Within SCAN, neutral interstitial O (Oᵢ) in Ba₂NbO₆Ti (P4/mmm) (30-atom cell) is found to have an average DOS within approximately ±0.4 eV of the Fermi level of 0.132 states/eV per atom.
Within r²SCAN, the (110) surface of Ta5W4Ru (P4/mmm) (9.0 Å film) is found to have a γ_surf of 3.07 J/m2.
Within PBEsol+DMFT, A15 PdV₃ (Pm3̄n) is found to have a maximum dynamically screened moment of a d shell in the paramagnetic state of 0.387 Bohr magnetons, a maximum short-time (τ = 0) d-shell moment of 1.952 Bohr magnetons and a QP mass enhancement of 1.403.
Within PBEsol, the (11-20) surface of Cs2K2HgSb2 (R-3m) (9.1 Å film) is found to have a calculated min. direct gap of 0.563 eV.
PSn₆Te₁₁Y₁₈ (C2) was studied in r²SCAN, where its average DOS within approximately ±0.4 eV of the Fermi level equals 0.288 states/eV per atom.
A (010)-oriented surface of NiPTa (Pnma) (3.6 Å film) was studied in TM, where its electron work function equals 4.59 eV.
Within rev-vdW-DF2, a two-dimensional (2D) nanosheet of SeTeW (C2/m) (1 layer) is found to have an average DOS within approximately ±0.2 eV of the Fermi level of 0.273 states/eV per atom.
Within PBEsol, neutral interstitial K (Kᵢ) in As₆BiK₃Se₁₂ (P3̄) (44-atom cell, from the pure elements) (remark: doubtful) is found to have an E_form of -0.23 eV.
A (110)-oriented surface of Ag₈Y₃ (C2/m) (7.6 Å film) was studied in PBEsol (remark: doubtful: the cells may differ in a second way, such as a distortion that only some of them made, so their differences needn't come from the stated change), where its electron work function equals 3.88 eV.
A neutral Ti-on-Ga antisite defect (Ti_{Ga}) in C₂GaSiTi₄ (P6̄m2) (32-atom cell, from the pure elements) was studied in r²SCAN, where its E_form equals 1.58 eV.
Within r²SCAN, a neutral La vacancy (V_{La}) in CuLaMg₄ (P6̄2m) (54-atom cell) is found to have a mean radial shift ⟨Δr⟩ of the defect's first neighbours (negative if inward) of -0.034 Å and a maximum atomic displacement in the host lattice of 0.204 Å.
Al-site Ge (Ge_{Al}) (12-fold site) in Al₈Fe₄U (C2/m) (1 in 16) was studied in PBEsol, where its average DOS within approximately ±0.4 eV of the Fermi level equals 0.943 states/eV per atom, its spin polarisation in the vicinity of the Fermi level equals 23.13 %, its total spin moment per cell equals 12.7 Bohr magnetons and its largest atomic spin magnetic moment equals 1.382 Bohr magnetons.
Within PBEsol, a (001)-oriented surface of As₂Co₂CuO₈ (P1̄) (12.4 Å film) is found to have a net magnetic moment μ of 0.54 μ_B/atom.
Within GAM, AsGaIn₃PSb₂ (Amm2) is found to have a Hill shear modulus of 24.03 GPa, a Hill Young's modulus EH of 59.64 GPa, a highest zone-center phonon frequency of the computed cell of 251.7 cm^-1, a ΔH_mix relative to In₃GaAs₂Sb₂ (Amm2) and In₃GaP₂Sb₂ (Amm2) of 17.03 meV per atom, a Poisson's ratio from the Hill-averaged bulk and shear moduli of 0.241 and an empirical-model Hv of 3.629 GPa.
O-site Cl (Cl_{O}) in tetragonal spinel CuO₄Rh₂ (1 in 16) was studied in r²SCAN, where its average DOS within approximately ±0.4 eV of the Fermi level equals 0.552 states/eV per atom, its spin polarisation in the vicinity of the Fermi level equals -37.06 %, its total spin moment per cell equals 2.984 Bohr magnetons and its largest atomic spin magnetic moment equals 0.389 Bohr magnetons.
A (101̄1)-oriented surface of InOSc (R3̄m) (11.8 Å film) was studied in v2-sregTM (remark: doubtful), where its average DOS within approximately ±0.2 eV of the Fermi level equals 0.272 states/eV per atom.
In the lab, undoped MgMoO4 (C2/m) shows a band gap of 4.97 eV (single crystal, optical absorption edge). Within HISS, Mg-site Sn (Sn_{Mg}) (site 2 of 2) in β-MgMoO₄ (1 in 8) is found to have a calculated width of the largest electronic gap close to EF of 3.769 eV and a calculated energy gap between occupied and unoccupied states of 3.769 eV.
The (100) surface of Ba2MgF6 (I4/mmm) (8.0 Å film) was studied in optPBE-vdW, where its IP equals 7.50 eV.
Within PET-MAD-S 1.6 (machine-learned potential), a neutral Ta vacancy (V_{Ta}) in Ge₃Ta₂Zr₃ (P6₃/mcm) (32-atom cell, from the pure elements) is found to have an E_form of 1.96 eV.
Within SOGGA, Ni-site Fe (Fe_{Ni}) in Al₁₀MoNi (R3̄) (1 in 4) is found to have an average DOS within approximately ±0.4 eV of the Fermi level of 0.492 states/eV per atom.
Within HSE06, AcOPZn (P4/nmm) is found to have a volume of 19.5 Å3/atom.
Si-site Mg (Mg_{Si}) in AlCo₂Si₂ (P3̄m1) (25% Mg) was studied in r²SCAN, where its cell parameter a equals 3.937 Å, its lattice parameter c equals 4.761 Å, its average distance from the dopant site to its 11 nearest neighbors equals 2.684 Å and its lattice volume change on a per-atom basis equals 6.196 %.
Within MACE-MPA-0 (machine-learned potential), Ir-site Fe (Fe_{Ir}) (site 5 of 5) in Ir₇Nb₅ (Pmm2) (1 in 14) is found to have a substitution energy of 0.96 eV.
Within PBEsol, a (110)-oriented surface of F₂Fe (C2/m) (6.5 Å film) (remark: not the ground state) is found to have an average nearest-neighbor distance of 1.937 Å, a z_max − z_min of the slab's atomic positions of 5.720 Å and a shortest interatomic distance d_min of 1.866 Å.